Simulation summary

RPBE predicts that zirconium disulphide [Fm-3m, #225] (remark: doubtful) has an average DOS within approximately ±0.2 eV of the Fermi level of 0.106 states/eV per atom.
PBE predicts that silver plumbite [C2/c, #15] (+3% isotropic strain within the (001) plane) has an electron band mass of 0.70 mₑ.
LAK gives LaScTa2O8 [I-4, #82] a computed energy gap of 4.40 eV.
r²SCAN gives Ruddlesden-Popper Sr2ZrO4 [I4/mmm] (-0.5% uniaxial strain along [110]) a strain energy per atom of 0.222 meV per atom and a uniaxial stress (tension positive) of -0.804 GPa.
When PtFe (P4/mmm) is measured, the ordered moment is 2.8 μB (for Fe, by neutron diffraction, on a bulk sample). PBEsol predicts that fct PtFe has an average DOS within approximately ±0.2 eV of the Fermi level of 0.639 states/eV per atom, a Fermi velocity averaged over the Fermi surface of 5.220 10⁵ m/s, a near-E_F spin polarization of -35.91 % and a largest atomic spin magnetic moment of 2.832 μ_B.
Measurements on BaSnO3 (Pm-3m) find a band gap of 3.1 eV (perovskite). PW91 predicts that cubic BaSnO3 [Pm-3m] has a computed energy gap of 0.37 eV.
WC predicts that ZrTi3Si4 [P21/m] (+2.25% uniaxial strain along [010]) (remark: doubtful: the average over energy may be far from the value at the Fermi level itself, and can even change the other way) has an average DOS within approximately ±0.4 eV of the Fermi level of 0.404 states/eV per atom.
SevenNet-0+D3(BJ) (machine-learned potential) predicts that Bi3TaO7 [P-1, #2] has a lowest Γ-point phonon frequency excluding acoustic modes (imaginary reported as negative) of 46.69 cm⁻¹.
SevenNet-l3i5 (machine-learned potential) predicts that Pb3HfTi2O9 [Pmm2, #25] (remark: without LO-TO splitting) has a highest Γ-point phonon frequency of 704 cm⁻¹.
WC predicts that L12 titanium trialuminide has a lowest Γ-point phonon frequency excluding acoustic modes (imaginary reported as negative) of 261.6 cm⁻¹.
PBE predicts that Ta2W3MoN6 [P3m1, #156] (biaxially strained by +3% in the (11-20) plane, cell otherwise fixed) has an average DOS within approximately ±0.4 eV of the Fermi level of 0.676 states/eV per atom, a strain energy per atom of 43.38 meV per atom and a mean in-plane stress (negative in compression) of 17.75 GPa.
r²SCAN predicts that SnSiGe2 [P-4m2, #115] has a Debye temperature derived from elastic moduli of 350.2 K.
r²SCAN gives cobalt monoantimonide [P63/mmc, #194] (with the lattice vectors of CoAs) an average DOS within approximately ±0.2 eV of the Fermi level of 0.430 states/eV per atom, a Fermi velocity averaged over the Fermi surface of 6.958 10⁵ m/s and a largest atomic spin magnetic moment of 0.000 μ_B.
RPBE gives Hf3SiO8 [Immm, #71] a computed energy gap of 2.97 eV.
PET-OMat-S (machine-learned potential) gives InAlSb2 [P3m1] a lowest Γ-point phonon frequency excluding acoustic modes (imaginary reported as negative) of 36.89 cm⁻¹.
LDA gives Mo2S2SeTe [P3m1, #156] (+0.5% isotropic strain within the (0001) plane) (remark: without LO-TO splitting) a highest Γ-point phonon frequency of 437 cm⁻¹.
optB88-vdW predicts that Sr2HfRuO6 [P4/mmm, #123] (biaxially strained by +3% in the (110) plane, cell otherwise fixed) has an average DOS within approximately ±0.2 eV of the Fermi level of 0.259 states/eV per atom, a near-E_F spin polarization of -70.92 % and a largest atomic spin magnetic moment of 1.342 μ_B.
PBEsol predicts that HfTi3O8 [P-4m2, #115] has a density ρ of 6.238 g/cm³, a mean nearest-neighbour (NN) spacing of 1.933 Å, an a-axis length of 3.419 Å, a c of 10.25 Å and a mean distance d_avg of the 4 nearest atoms from the Ti site of 1.917 Å.
r²SCAN predicts that In2O3 [P3121] (-1% biaxial strain in the (11-20) plane) has a strain energy per atom of 2.311 meV per atom and a mean in-plane stress (negative in compression) of -2.774 GPa.
r²SCAN gives Ti2SiPb [P-6m2, #187] a computed energy gap of 0.00 eV.
PBEsol gives ruthenium monoarsenide [Pnma, #62] (ε_[001] = -1%, uniaxial) an atomic volume of 14.9 Å³ per atom.
rev-vdW-DF2 predicts that PbSiN2 [P-6m2, #187] has an atomic volume of 16.4 Å³ per atom.
r2SCAN+SOC predicts that alpha-caesium tin iodide [Pm-3m, #221] (ε_[001] = -0.8%, uniaxial) has a strain energy per atom of 0.406 meV per atom and a uniaxial stress (tension positive) of -0.337 GPa.
PBEsol gives a 2D slab of WMoTe4 (ε_biax = +4% in plane) (remark: doubtful) an average DOS within approximately ±0.2 eV of the Fermi level of 0.215 states/eV per atom.
PBE+D3(BJ) gives Mg3HgO4 [Cmmm, #65] an atomic volume of 10.9 Å³ per atom.
PET-OMat-S (machine-learned potential) gives Mg2PCl [P-4m2, #115] an atomic volume of 28.1 Å³ per atom.
GLLB-SC gives Mo4S6SeTe [Pm, #6] a computed min. direct gap of 1.292 eV.
r²SCAN predicts that Sc2Ta2Al3 [P6/mmm] (-0.5% biaxial strain in the (0001) plane) has an average DOS within approximately ±0.2 eV of the Fermi level of 0.535 states/eV per atom.
rev-vdW-DF2 gives SnSi4C3Ge2 [R3m, #160] an atomic volume of 14.9 Å³ per atom.
rev-vdW-DF2 gives tin monocarbide [P-6m2, #187] an E_f of 1.55 eV atom⁻¹.
r2SCAN+rVV10 predicts that NbSSe [R3m, #160] (remark: doubtful: it includes the strain energy of another functional's geometry) has an E_f of -1.09 eV atom⁻¹.
HSE06@PBE predicts that MgCdSe2 [R3m] has a computed energy gap of 2.06 eV.